r²SCAN predicts that cubic Li2TlPb (Fm-3m) has a calculated density of 8.29 g/cm^3, a formation energy ΔEcp relative to the most competing phases of 1 meV per atom, a cohesive energy of 2.30 eV/atom and a total density of states (TDOS) at EF of 0.35 per eV per atom.

HSE predicts that tetragonal CuCd2AlTe4 (I-42m) has an E_form of -0.54 eV/atom.

r²SCAN gives orthorhombic PrReOsB2 (F222) a calculated density of 11.63 g/cm^3, a formation energy ΔEcp relative to the most competing phases of 99 meV per atom and a total density of states (TDOS) at EF of 0.54 per eV per atom.

r²SCAN+rVV10, from the optical spectrum predicts that 3R-TaSe2 (R3m) has a Drude plasma frequency of 2.11 eV. Experimentally, TaSe2 (P63/mmc) has a plasma energy of 0.746 eV (single crystal, along c, polarised reflectivity).